rhombohedral Pb2CaTeO6 (R-3, no. 148) | DFT-r2SCAN | volume: 14 Å³ per atom
trigonal MgY3H4 (P-3m1, no. 164) | DFT-PBE | volume: 16 Å³ per atom
rhombohedral AuLiCl2 (R-3m, no. 166) | r²SCAN+D4 | volume: 21 Å³ per atom
rhombohedral Be4RhB (R3m, no. 160) | DFT-PBE | volume: 8 Å³ per atom
monoclinic ScLiS2 (Cm, no. 8), ISPIN = 1 | DFT-r2SCAN | volume: 18 Å³ per atom
orthorhombic Mg2LiNaH6 (Pmc21, no. 26) | DFT-r2SCAN | volume: 10 Å³ per atom
KI (P-6m2) | DFT-r2SCAN | volume: 45 Å³ per atom [experiment: KI (Fm-3m): volume 44.09 Å³/atom (diffraction)]
monoclinic AlSrBO4 (Cc, no. 9) | DFT-PBE | volume: 12 Å³ per atom
monoclinic TbNaO2 (C2/m, no. 12) | DFT-r2SCAN | volume: 14 Å³ per atom
tetragonal W3Nb2Si3 (I4/m, no. 87) | DFT-PBE | volume: 15 Å³ per atom
orthorhombic ScB2C (Pbam, no. 55) | DFT-r2SCAN | volume: 9 Å³ per atom
monoclinic Ta2PtS6 (C2/m, no. 12) | rev-vdW-DF2 | volume: 19 Å³ per atom
orthorhombic Eu(OH)2·H2O (Pmc21, no. 26) | DFT-r2SCAN | volume: 9 Å³ per atom
trigonal Zr2CO2 (P-3m1, no. 164) | r²SCAN+rVV10 | volume: 12 Å³ per atom
KGaI2 (P4/mmm) | DFT-r2SCAN | volume: 40 Å³ per atom
Na2Pd3H8 (Cmmm) | DFT-r2SCAN | volume: 9 Å³ per atom